DFT results

1. CsCl-type BaS: PET-OMAD-S (machine-learned potential) volume per atom 27.1 Å³ per atom [lab value: BaS (Fm-3m): volume = 32.58 Å³/atom (diffraction)]
2. trigonal CrMoN2 (space group P-3m1), P-3m1 order with 12% unlike pairs: MACE-MPA-0 (machine-learned potential) formation energy per atom -0.43 eV/atom
3. Pb6SeTe5 (space group P2/m): GFN1-xTB (tight binding) bulk modulus B 96 GPa
4. monoclinic ordered Hf0.25Ti0.75Si (space group Pm): PBEsol volume per atom 15.1 Å³ per atom
5. Cu3In (space group P-3m1), at 2 GPa: PET-OMAD-S (machine-learned potential) volume per atom 14.1 Å³ per atom
6. orthorhombic InCuO (space group Cmme): PBEsol (remark: doubtful: it includes the strain energy of another functional's geometry) formation energy per atom -0.42 eV/atom
7. hexagonal ordered Ta0.5Nb0.5N (space group P-6m2): PBE (remark: without LO-TO splitting) highest Γ-point phonon frequency 597 cm^-1
8. monoclinic GaAl5N6 (space group Cm): PBE theoretical direct band gap 3.578 eV